Simulation summary

Task: estimate the hybrid DFT (HSE06) result for ordered Zr0.5Ti0.5O2 [C2] (+3% biaxial strain in the (001) plane).
Answer: calculated energy gap 4.4 eV
In experiments on unstrained Zr0.5Ti0.5O2 (alloy, Pbcn), the band gap is 3.65 eV (diffuse reflectance at room temperature).

Task: estimate the DFT (r2SCAN) result for 2H-carborundum (-1.5% biaxial strain in the (11-20) plane).
Answer: lowest optical-branch frequency at the BZ center (negative for an imaginary mode) 269.4 cm^-1, orientation-averaged phonon thermal conductivity at 300 K 565.8 W/m-K, basal-plane (⊥ c) lattice thermal conductivity at T = 300 K 588.3 W/m-K, lattice thermal conductivity parallel to c (300 K) 520.6 W/m-K and isotropic average of the lattice thermal conductivity tensor at 300 K in the absence of isotopic disorder 647.2 W/m-K
Experiment gives SiC (6H, P63mc) a thermal conductivity of 4.9 W/(cm K) (single crystal, in the basal plane, 300 K, n-type, N impurity 1e17 per cm3, longitudinal heat flow). Experiment gives unstrained SiC (4H, P63mc) a thermal conductivity of 4.9 W/(cm K) (300 K) and a thermal conductivity of 345 W/(m K) (single crystal, along c, 300 K, semi-insulating).